{"formula": "ErLi₂Au₃", "sg": "No. 123", "case": "in the LaLi₂Au₃ lattice", "xc": "DFT-PBEsol", "mean distance to the nearest neighbour [Å]": 2.824, "mean distance from the Er site to its 14 nearest neighbours [Å]": 3.208}
{"formula": "RuNiAg₅Al", "sg": "No. 25", "xc": "DFT-r2SCAN", "density [g/cm³]": 9.604, "mean distance to the nearest neighbour [Å]": 2.702, "lattice constant a [Å]": 4.523, "lattice constant b [Å]": 5.482, "lattice constant c [Å]": 5.063, "mean distance from the Ag site to its 12 nearest neighbours [Å]": 2.822}
{"formula": "MgCd₂Zn₄Te₇", "sg": "No. 160", "xc": "DFT-r2SCAN", "volume [Å³/atom]": 31.1}
{"formula": "Sc₃IrO₆", "sg": "No. 148", "xc": "B3PW91", "computed band gap [eV]": 4.10}
{"formula": "Ba2Ru4As3P", "sg": "Amm2", "xc": "LAK", "density of states within about 0.2 eV of the Fermi level [states/eV per atom]": 0.342}
{"formula": "Rb₂Sc₂Bi₂S", "sg": "No. 139", "xc": "optB88-vdW", "density of states within about 0.2 eV of the Fermi level [states/eV per atom]": 0.246}
{"formula": "CoPt", "sg": "No. 164", "case": "-0.5% (0001) biaxial strain", "xc": "PBEsol+DMFT", "computed band gap [eV]": 0.00, "experimental value": "unstrained CoPt (phase not stated): band gap 0 eV (metallic, no gap)"}
{"formula": "WAu5", "sg": "P-62m", "xc": "DFT-r2SCAN", "volume [Å³/atom]": 17.1}
{"formula": "TiZr₂CrN₄", "sg": "No. 160", "xc": "DFT-HSE06", "density of states within about 0.2 eV of the Fermi level [states/eV per atom]": 0.203, "spin polarisation near the Fermi level [%]": -23.77, "largest spin moment on one atom [μB]": 2.533}
{"formula": "CH4N2S", "sg": "P21/c", "case": "at 4 GPa", "xc": "r2SCAN+D3(BJ)", "mean electron mass [m_e]": 1.27}
{"formula": "Cd₂MgS₂Se", "sg": "No. 44", "xc": "PBE0@PBE", "computed smallest direct gap [eV]": 3.200}
{"formula": "MnCoNi14", "sg": "Amm2", "case": "-3.6% uniaxial strain along [010]", "xc": "DFT-r2SCAN", "lattice constant a [Å]": 8.142, "lattice constant b [Å]": 4.767, "lattice constant c [Å]": 8.685, "density [g/cm³]": 9.218, "mean distance to the nearest neighbour [Å]": 2.382, "shortest distance from Co to its first shell of neighbours [Å]": 2.383}
{"formula": "C₄H₆O", "sg": "No. 15", "xc": "r2SCAN+D3(BJ)", "lattice constant b [Å]": 8.923, "density [g/cm³]": 1.274, "mean distance to the nearest neighbour [Å]": 1.111, "β of the conventional cell [°]": 93.67, "experimental value": "a = 15.502, b = 9.066, c = 8.653 Å (single crystal, 200 K, single-crystal X-ray diffraction, on the paper's own axes)"}
{"formula": "La₂Ni₂SnSiAs₂", "sg": "No. 99", "xc": "DFT-r2SCAN", "lattice constant a [Å]": 4.208, "lattice constant c [Å]": 9.797, "density [g/cm³]": 6.622, "mean distance to the nearest neighbour [Å]": 2.575, "shortest distance from Sn to its first shell of neighbours [Å]": 2.507, "longest distance from Sn to its first shell of neighbours [Å]": 2.637}
{"formula": "RbAgCdS2", "sg": "P2/c", "xc": "DFT (LDA)", "hole mass (harmonic mean over directions) [m_e]": 0.906}
{"formula": "Sr2PdCoSi2", "sg": "P-4m2", "xc": "DFT-PBEsol", "transverse speed of sound in a polycrystal [km/s]": 2.147, "elastic Debye temperature [K]": 247.7}
{"formula": "MgZrIrIn", "sg": "No. 216", "xc": "DFT-r2SCAN", "elastic constant C44 [GPa]": 95.93, "Poisson's ratio (Hill average)": 0.328, "longitudinal speed of sound in a polycrystal [km/s]": 4.662, "transverse speed of sound in a polycrystal [km/s]": 2.358, "elastic Debye temperature [K]": 300.6}
{"formula": "NbCoPb", "sg": "P-62m", "xc": "DFT-PBEsol", "density of states within about 0.2 eV of the Fermi level [states/eV per atom]": 1.111, "spin polarisation near the Fermi level [%]": 5.22, "largest spin moment on one atom [μB]": 0.418}
{"formula": "Co₃Ag₂Cu₂", "sg": "No. 8", "case": "at a pressure of 15 GPa", "xc": "DFT-PBEsol", "volume [Å³/atom]": 11.6}
{"formula": "Rb₂CuPo₂", "sg": "No. 72", "xc": "DFT-HSE06", "computed band gap [eV]": 0.00}
{"formula": "lithium vanadium disulfide (LiVS₂)", "sg": "No. 12", "xc": "LDA (VWN)", "net moment [μB/atom]": 0.00}
{"formula": "Ga₃Al₃N₄P₂", "sg": "No. 156", "xc": "DFT-r2SCAN", "reflectance at 589 nm [%]": 20.31, "refractive index at 589 nm": 2.640, "extinction coefficient at 589 nm": 0.029, "refractive index at 193 nm": 2.453, "extinction coefficient at 193 nm": 2.020}
{"formula": "DyCu2Sn2", "sg": "I4/mmm", "xc": "DFT-PBEsol", "remark": "doubtful", "density of states within about 0.2 eV of the Fermi level [states/eV per atom]": 1.705}
{"formula": "Ba₂CaTaS₆", "sg": "No. 12", "xc": "DFT-r2SCAN", "density [g/cm³]": 4.413, "mean distance to the nearest neighbour [Å]": 2.606, "lattice constant a [Å]": 12.34, "lattice constant b [Å]": 6.922, "lattice constant c [Å]": 7.401, "β of the conventional cell [°]": 125.0}